- Ba₂O₆TiZr [P4/mmm, No. 123]: HSE06 calculated band gap 3.3 eV; vs experiment: Ba2O6TiZr (alloy, Pm-3m): band gap = 3.3 eV (diffuse reflectance)
- Ba2TiSnO6 [Fm-3m], at 6 GPa: rigid-ion Morse (force field) (remark: without LO-TO splitting) highest zone-center phonon frequency 844 cm-1
- Al₂GaInN₄ [P4̄2m, No. 111]: PBEsol calculated band gap 2.1 eV
- Cl₆SiZn [P3̄, No. 147]: PBE mean electron effective mass 1.73 m_e
- In5AlSb6 [P3m1]: PBE volume 35 Å³/atom
- GaInO₆Y₂ [P6̄m2, No. 187], biaxial ε∥ = -1%, (0001) plane: PBEsol lattice constant a 3.554 Å, lattice constant c 11.94 Å, density 5.827 g/cm³, mean distance to the nearest neighbour 2.056 Å, shortest distance from Ga to its first shell of neighbours 1.869 Å, longest distance from Ga to its first shell of neighbours 2.052 Å
- Al₂CuNi₂Pt [P4̄m2, No. 115]: MACE-MPA-0 (machine-learned potential) formation energy -0.2 eV/atom
- MnP-type cobalt monoarsenide, biaxial ε∥ = -1.5%, (001) plane: PBE volume 13 Å³/atom; vs experiment: unstrained CoAs (Pnma): volume = 13.52 Å³/atom (diffraction)
- MgPb₂Se₂Te [P3̄m1, No. 164], uniaxial ε_[0001] = +2.4%, ε⊥ = 0: PBE hole mass (harmonic mean over directions) 0.235 m_e, energy relative to the unstrained cell 3.565 meV/atom, uniaxial stress, positive in tension 1.760 GPa
- Al₄CoNiPt₂ [P4/mmm, No. 123]: PET-OMat-S (machine-learned potential) lowest optical phonon at the zone centre (negative if imaginary) 89.82 cm⁻¹
- In2AlAs3 [I-4m2], -3% uniaxial strain along [110]: rev-vdW-DF2 (remark: without LO-TO splitting) highest zone-center phonon frequency 341 cm-1
- Ge₆S₅Se [Amm2, No. 38], at 1 gigapascals: PBEsol volume 19 Å³/atom